DFT results

* triclinic Ag$_{4}$CdHgSn$_{2}$S$_{4}$Se$_{4}$ [P1, triclinic]: HSE06 theoretical energy band gap 0.89 eV
* orthorhombic Al$_{5}$N$_{3}$PAs [Imm2, orthorhombic], under biaxial strain of +1% in the (010) plane, other dimensions fixed: HSE06 theoretical E$_{g}$ (direct) 0.882 eV
* trigonal Hf$_{2}$ZrNbS$_{8}$ [P3m1, trigonal], under uniaxial strain of -1.6% in the [1$\bar{1}$00] direction: HSE06+D3(BJ) (remark: doubtful: the run may have ended in a false, metastable or unconverged electronic or spin state) DOS within ~0.4 eV of E$_{F}$ 0.150 states/eV per atom
* cubic WPd$_{3}$ [Pm$\bar{3}$n, cubic], keeping the WNi$_{3}$ lattice: PET-OMat-S (machine-learned potential) bulk elastic modulus 672 GPa
* tetragonal LaMnAl$_{6}$ [P4/mmm, tetragonal], keeping the SrMnAl$_{6}$ lattice: PBEsol total magnetic moment per atom 0.31 μ_B/atom
* hexagonal Mn$_{2}$Sn [P$\bar{6}$2m, hexagonal], keeping the Mn$_{2}$Ge lattice: PBEsol total magnetic moment per atom 1.79 μ_B/atom; vs measured: unstrained Mn2Sn (P63/mmc): saturation moment per atom = 0.9 μB
* cubic scandium antimonide [P2$_{1}$3, cubic]: PET-OMat-S (machine-learned potential) atomic volume 23.6 Å³/atom; vs measured: ScSb (Fm-3m): volume = 25.14 Å³/atom (diffraction)
* cubic Hf$_{5}$SnN$_{8}$ [F$\bar{4}$3m, cubic]: PET-OMAD-S (machine-learned potential) bulk elastic modulus 215 GPa
* tetragonal ScNb$_{4}$Fe$_{5}$ [P4/mmm, tetragonal], under uniaxial strain of +2.4% in the [100] direction: PBEsol c-axis length 15.14 Å, ρ 8.208 g/cm^3, average nearest-neighbor distance 2.613 Å, distance from niobium to the closest atom in its first coordination shell 2.565 Å, d$_{max}$ from Nb to its first coordination shell 2.635 Å, average lateral strain -0.779 %
* rhombohedral Y$_{3}$Co$_{7}$Pd$_{2}$ [R$\bar{3}$m, rhombohedral]: SevenNet-0 (machine-learned potential) atomic volume 15.0 Å³/atom
* orthorhombic CFN [Imm2, orthorhombic]: rVV10 (remark: doubtful: two programs disagree under rVV10) atomic volume 15.8 Å³/atom
* rhombohedral Ag$_{3}$TeO$_{3}$F$_{3}$ [R3, rhombohedral]: HSE06 (remark: doubtful: it relaxed to a cell whose proportions differ from the given one's by over 8%) atomic volume 15.4 Å³/atom
* cubic aluminum arsenide [Pa$\bar{3}$, cubic], keeping the GaAs lattice: PBE0 theoretical energy band gap 1.71 eV; vs measured: unstrained AlAs (F-43m): band gap = 2.16 eV
* trigonal TaPt$_{2}$SSe$_{5}$ [P3m1, trigonal]: BEEF-vdW (remark: doubtful: it relaxed to a cell whose proportions differ from the given one's by over 8%) DOS within ~0.2 eV of E$_{F}$ 0.242 states/eV per atom
* triclinic CH$_{3}$N$_{3}$O$_{2}$S [P$\bar{1}$, triclinic]: HSE06+BSE E$_{B}$ of the lowest-lying direct exciton 3.953 eV, E$_{X}$ (lowest bright state) 4.321 eV
* MnFe3Sn4 [R3]: PET-OMat-S (machine-learned potential) C44 41.63 GPa, VRH Poisson's ratio 0.376, polycrystalline longitudinal sound velocity 4.151 km/s, transverse wave speed c$_{T}$ in a polycrystalline solid 1.853 km/s, Debye temperature (elastic) 243.3 K